With DFT-r2SCAN, we obtain for the rhombohedral BaSr<sub>2</sub>Cu (11-20) surface in R-3m, rhombohedral (4.3 Å film) a vacuum work function of 2.49 eV.

With r2SCAN+rVV10, we obtain for the neutral N vacancy (site 1 of 2) in orthorhombic In<sub>7</sub>N<sub>2</sub>PAs<sub>4</sub> in Imm2, orthorhombic (28-atom cell, from the pure elements) (remark: doubtful: it includes the strain energy of another functional's geometry) an energy of formation of 0.38 eV.

With vdW-DF-C09, we obtain for the tetragonal Sr<sub>3</sub>YZn<sub>4</sub> (110) surface in P4/mmm, tetragonal (13.2 Å film) a vacuum work function of 1.68 eV.

With mBEEF, we obtain for a neutral In interstitial in triclinic ZnInGaSe<sub>3</sub>Te in P1, triclinic (35-atom cell, from the pure elements) (remark: doubtful: it includes the strain energy of another functional's geometry) an energy of formation of 2.50 eV.

With r2SCAN+SOC, we obtain for the rhombohedral Au<sub>2</sub>SnSb (11-20) surface in R-3m, rhombohedral (8.1 Å film) (remark: doubtful: it includes the strain energy of another functional's geometry) a specific surface energy of 0.66 J/m2.

Calculations on the hexagonal Mn<sub>2</sub>Fe<sub>5</sub>Co (11-20) surface in P-6m2, hexagonal (6.1 Å film) with DFT-PBEsol (remark: doubtful) yield a ⟨d<sub>NN</sub>⟩ of 2.339 Å, a slab thickness d between the centres of the outermost atoms of 4.936 Å and a separation of the closest pair of atoms of 2.290 Å.

With DFT-HSE06, we obtain for the neutral Ge vacancy in a sheet of GeSb<sub>2</sub>Te<sub>4</sub> (28-atom cell) (remark: doubtful) a total spin moment per cell of 0.500 μB and a maximum local spin moment of 0.045 μB.

With DFT-HSE06, we obtain for an As dopant on a Bi site in hexagonal YbAgBi in P6<sub>3</sub>mc, hexagonal (1 in 12) (remark: doubtful) an average DOS within approximately ±0.4 eV of the Fermi level of 0.053 states/eV per atom.

With PET-OMat-S (machine-learned potential), we obtain for the neutral Au vacancy (site 4 of 7) in orthorhombic MnAu<sub>14</sub>Ge in Amm2, orthorhombic (32-atom cell, from the pure elements) an energy of formation of 0.14 eV.

Calculations on the neutral Zn vacancy (next to 2 Co) in orthorhombic ZrCoZn<sub>4</sub> in Pmma, orthorhombic (24-atom cell, from the pure elements) with DFT-r2SCAN yield an energy of formation of 1.31 eV.

Calculations on an isolated sheet of ZrSnS<sub>4</sub> with DFT (LDA) yield an EA of 5.61 eV.

With HISS, we obtain for monoclinic PtAu<sub>3</sub>In<sub>2</sub> in C2/m, monoclinic an average DOS within approximately ±0.4 eV of the Fermi level of 0.254 states/eV per atom.

Calculations on the tetragonal FeCoPdNi (110) surface in P4mm, tetragonal (7.2 Å film) with DFT-PBEsol yield a ⟨d<sub>NN</sub>⟩ of 2.417 Å, a slab thickness d between the centres of the outermost atoms of 5.758 Å and a separation of the closest pair of atoms of 2.319 Å.

With v2-sregTM, we obtain for a vanadium dopant on a Ta site (site 1 of 2) in trigonal Ta<sub>2</sub>WMoS<sub>8</sub> in P3m1, trigonal (1 in 6) (remark: doubtful: the run may have ended in a false, metastable or unconverged electronic or spin state) an average DOS within approximately ±0.4 eV of the Fermi level of 0.281 states/eV per atom, a spin polarization near E<sub>F</sub> of -4.69 % and a total spin moment per cell of 2.097 μB.

Calculations on orthorhombic UPt in Cmcm, orthorhombic with BEEF-vdW (remark: doubtful: this method may have relaxed the cell to another structure than the given one) yield a magnetic moment per atom of 0.62 μB per atom. As measured, it has a saturation moment per atom of 0.113 μB (CrB type).

With DFT-HSE06, we obtain for monoclinic BaH<sub>2</sub>O<sub>7</sub>Cl<sub>2</sub> in C2/c, monoclinic a theoretical largest gap near E<sub>F</sub> of 7.239 eV and a theoretical energy gap between occupied and unoccupied states of 7.239 eV.

Calculations on hexagonal Cu<sub>2</sub>Si in P-62m, hexagonal with DFT-HSE06 yield an average DOS within approximately ±0.4 eV of the Fermi level of 0.198 states/eV per atom.

With DFT-r2SCAN, we obtain for a Pb dopant on an In site (site 3 of 3) in tetragonal Ba<sub>2</sub>Mg<sub>3</sub>In<sub>4</sub>Al in P-4m2, tetragonal (1 in 16) a ΔE<sub>sub</sub> of -0.20 eV.

With DFT-r2SCAN, we obtain for the orthorhombic RbLiBr<sub>2</sub> (100) surface in Immm, orthorhombic (8.5 Å film) a specific surface energy of 0.25 J/m2.

With HISS, we obtain for the hexagonal HCoOCl (11-20) surface in P6<sub>3</sub>mc, hexagonal (6.6 Å film) an ionization energy of 8.75 eV.

With SOGGA11, we obtain for a W dopant on a Mo site (site 1 of 2) in triclinic Hg<sub>2</sub>Mo<sub>2</sub>O<sub>7</sub> in P-1, triclinic (1 in 8) (remark: doubtful: it includes the strain energy of another functional's geometry) a ΔE<sub>sub</sub> of -0.57 eV.

With DFT-r2SCAN, we obtain for the orthorhombic CsRb<sub>2</sub>MgBr<sub>5</sub> (100) surface in Immm, orthorhombic (10.5 Å film) a specific surface energy of 0.18 J/m2.

Calculations on the orthorhombic VNiGe (110) surface in Pnma, orthorhombic (4.6 Å film) with DFT-r2SCAN yield an average DOS within approximately ±0.2 eV of the Fermi level of 0.699 states/eV per atom.

Calculations on an Ag dopant on a Ti site in tetragonal SrTiO<sub>3</sub> (1 in 8) with DFT-r2SCAN yield an a of 5.539 Å, a lattice parameter c of 7.856 Å, an avg. dopant–NN distance (6 neighbors) of 2.038 Å and a relative variation of the volume per atom of 1.115 %.

With r2SCAN+rVV10, we obtain for a Mn dopant on a Cu site in cubic Cu<sub>3</sub>N in Pm-3m, cubic (1 in 24) (remark: doubtful: the moment doesn't fit the electron count, so bands are partly filled on this k-mesh) a total spin moment per cell of 4.653 μB and a maximum local spin moment of 3.586 μB.

Calculations on a Nb dopant on a Zr site (next to 3 Si and 4 Zn) in monoclinic Zr<sub>2</sub>ZnSi in C2, monoclinic (1 in 14) with vdW-DF-cx (remark: doubtful: it includes the strain energy of another functional's geometry) yield a ΔE<sub>sub</sub> of 0.68 eV.

With BEEF-vdW, we obtain for SrGa6 in P4/mmm an average DOS within approximately ±0.4 eV of the Fermi level of 0.307 states/eV per atom.

Calculations on the cubic NaLi<sub>2</sub>Sb (110) surface in Fm-3m, cubic (12.0 Å film) with DFT-HSE06 yield a theoretical minimum direct energy gap of 1.216 eV.

With HSE12s+SOC, we obtain for tetragonal BaCuGe<sub>3</sub> in I4mm, tetragonal a theoretical bandgap of 0.00 eV.

With HISS, we obtain for orthorhombic AgCNS a theoretical largest gap near E<sub>F</sub> of 3.956 eV and a theoretical energy gap between occupied and unoccupied states of 3.956 eV. As measured, AgCNS (C2/c) has a band gap of 3.4 eV (powder, nanostructure, diffuse reflectance).

With DFT-HSE06, we obtain for a Pb dopant on a Tl site (site 2 of 2) in rhombohedral SrTl<sub>2</sub>SnCl<sub>6</sub> in R3, rhombohedral (1 in 8) a theoretical largest gap near E<sub>F</sub> of 2.029 eV, a theoretical energy gap between occupied and unoccupied states of 1.338 eV, a total spin moment per cell of 1 μB and a maximum local spin moment of 0.274 μB.

Calculations on the neutral Si vacancy (site 3 of 3) in trigonal CoSi<sub>4</sub> in P3<sub>1</sub>21, trigonal (30-atom cell) with DFT-r2SCAN yield an average nearest-neighbor outward relaxation at the defect site of -0.025 Å and a max. displacement of host atoms of 0.262 Å.